First-principles data

PET-OMat-S (machine-learned potential) predicts that HfMo2N3 in P63/mmc (+1% biaxial strain in the (11-20) plane) has an average volume per atom of 10.8 Å3/atom.
PET-MAD-S 1.6 (machine-learned potential) predicts that ZrSiO4 in #13 (at p = 6 GPa) has an average volume per atom of 10.8 Å3/atom. In experiments on ZrSiO4 (I41/amd) at ambient pressure, the volume is 10.95 Å³/atom (diffraction).
SevenNet-0 (machine-learned potential) gives CoCu2 in #139 an average volume per atom of 11.5 Å3/atom.
DFT-PBE gives NbMoN2 in #164 (-0.8% (0001) biaxial strain) an average volume per atom of 10.3 Å3/atom.
MACE-MPA-0 (machine-learned potential) predicts that Mg2GeZnO4 in #123 has an average volume per atom of 11.0 Å3/atom.
PBEsol+SOC gives half-Heusler MgAuSn an average volume per atom of 21.9 Å3/atom. As measured, MgAuSn (F-43m) has a volume of 21.95 Å³/atom (diffraction).
PET-MAD-S 1.6 (machine-learned potential) gives Sn4GeS3Te2 in #8 (remark: doubtful: it relaxed to a cell whose proportions differ from the given one's by over 8%) an average volume per atom of 27.7 Å3/atom.
optB88-vdW predicts that TaMo in #65 (+0.8% (001) biaxial strain) has an average volume per atom of 17.0 Å3/atom.